First-principles data

formula	symmetry	case	method	remark	result	expt.
AlWCN	P3m1, no. 156	-	PET-OMat-S (machine-learned potential)	-	c44 30.58 GPa; Hill-averaged Poisson ratio 0.371; longitudinal sound speed in the polycrystalline material 5.899 km s⁻¹; polycrystalline transverse sound velocity 2.669 km s⁻¹; Debye temperature (elastic) 392.1 K	-
HfSSe	P3m1	sheet, 3 layers	r²SCAN	doubtful	E_vac − E_VBM 5.93 eV	-
ordered Ga0.4Al0.6Sb	C2, no. 5	-	PBE	doubtful: it includes the strain energy of another functional's geometry	formation enthalpy -0.17 eV per atom	-
γ-phosphorus(V) nitride	-	-	r²SCAN	-	lattice constant a 2.611 angstrom; lattice parameter b 12.90 angstrom; unit-cell parameter c 4.419 angstrom; calculated density 3.636 g/cm³; mean distance to the closest neighbouring atom 1.658 angstrom; closest atom–atom distance 1.569 angstrom	a = 2.617 Å (powder, synchrotron XRD, on the paper's own axes), density = 3.65 g/cm³ (γ)